Calculated properties

Within PBEsol, at 300 K with vibrations, Ag₂Yb (space group Imma, No. 74) is found to have a finite-temperature volume V at 300 K (DFT-PBEsol, vibrations included) of 21.81 Å³/atom. Experimentally, it has a volume of 22.93 Å³/atom (diffraction). ZrCs₂SCl₄ (space group P4mm, No. 99) was studied in r2SCAN meta-GGA, where its ε∞ equals 3.14, its lowest optical phonon frequency equals 42 1/cm, its frequency of the highest optical mode at the Γ point (LO–TO splitting included) equals 415 1/cm, its greatest of the three principal refractive indices equals 2.02 and its maximum principal-axis Born charge Z* for Zr equals 8.68 e. HfUC₂ (space group I4₁/amd, No. 141) was studied in r2SCAN meta-GGA, where its highest magnetic moment on any atom equals 0.68 μB, its saturation magnetisation μ_0M_s equals 0.00 T, its abs((N_↑ − N_↓)/(N_↑ + N_↓)) at EF equals 0.0 % and its magnetic energy difference ΔE = E_other − EFM (lowest-energy other order) equals -8.7 meV per magnetic atom. Within r2SCAN meta-GGA, Ca₂N (space group P3̄m1, No. 164) is found to have a bulk modulus of elasticity of 36 GPa, a G of 14 GPa and a Young's modulus of 36 GPa. Experiment gives Ca2N (R-3m) a bulk modulus of 48.9 GPa (powder, synchrotron XRD in a diamond anvil cell without pressure medium). Within G0W0 with spin-orbit coupling, vacancy-ordered double perovskite PtCs₂I₆ is found to have a calculated band gap of 1.76 eV. In experiments on PtCs2I6 (Fm-3m), the optical gap is 1.3 eV (powder, UV-vis-NIR with integrating sphere). CaBeSiH (space group P4/nmm) was studied in r2SCAN meta-GGA, where its magnetization M equals 0.00 μB/atom. Within PBEsol, Reuss's bound at 300 K, Ga₄MgLi (space group P6̄m2, No. 187) is found to have a BR (300 K, PBEsol) of 51 GPa. Within HSE06 hybrid DFT, ScHS (space group P6̄m2, No. 187) is found to have a calculated lowest direct bandgap of 1.70 eV. Within rev-vdW-DF2, ZrGeTe₄ (space group Cmc2₁, No. 36) is found to have a formation energy of -0.52 eV atom⁻¹. Within r2SCAN meta-GGA, Pb₂Hg₂TbNa₃ (space group Fmm2, No. 42) is found to have a formation energy of -0.37 eV atom⁻¹. AlGaMg (space group Pnma, No. 62) was studied in DFT (PBE), where its volume equals 18.9 Å³/atom. TaRbS₃ (space group P6₃mc, No. 186) was studied in r2SCAN+rVV10, where its calculated band gap equals 0.32 eV. Within r2SCAN meta-GGA, HfTaRe2 (space group Fm-3m) is found to have an electron-phonon resistivity at 300 K of 5.9 μΩ-cm. Sn₂Zn₃Cu₂Pd₂ (space group R3̄m, No. 166) was studied in DFT (PBEsol), where its formation energy equals -0.26 eV atom⁻¹. Zn₃Hg₄Tm₂ (space group C2/m, No. 12) was studied in a learned potential, Reuss's bound at 300 K, on a structure that the potential relaxed and DFT didn't, where its MLFF Reuss bound on the bulk modulus at T = 300 K equals 70.2 GPa. Ta₂SeS₅ (space group P2₁/m, No. 11) was studied in vdW-DF3-opt2, where its volume equals 19.2 Å³/atom. SrCaI2F2 (space group P4mm) was studied in r2SCAN+rVV10, where its magnetization M equals 0.00 μB/atom. Y₂O₂Te (space group I4/mmm, No. 139) was studied in r2SCAN meta-GGA, where its formation energy equals -3.26 eV atom⁻¹. Within r2SCAN meta-GGA, PdLa₂BaO₅ (space group P4/mbm, No. 127) is found to have a theoretical density of 7.09 g/cm³, a decomposition energy (negative if stable) of -27 meV per atom and a cohesive energy of 6.03 eV atom⁻¹. Within r2SCAN meta-GGA, VBiCa₂O₆ (space group Cmc2₁, No. 36) is found to have a theoretical density of 4.93 g/cm³, a decomposition energy (negative if stable) of -40 meV per atom and a cohesive energy of 5.52 eV atom⁻¹. CdSnSiO5 (space group C2/c) was studied in HSE06 hybrid DFT, where its calculated band gap equals 4.18 eV. Within r2SCAN meta-GGA, W₂B₃ (space group Cmcm, No. 63) is found to have a theoretical density of 14.17 g/cm³, a cohesive energy of 7.09 eV atom⁻¹ and a total DOS at the Fermi energy of 0.356 per eV per atom. Within r2SCAN meta-GGA, ThBa₃B₂₄ (space group Im3̄m, No. 229) is found to have a magnetization M of 0.00 μB/atom. Within r2SCAN meta-GGA, Pd₅Tl₂Se₄S₂ (space group C2/m, No. 12) is found to have a magnetization M of 0.00 μB/atom.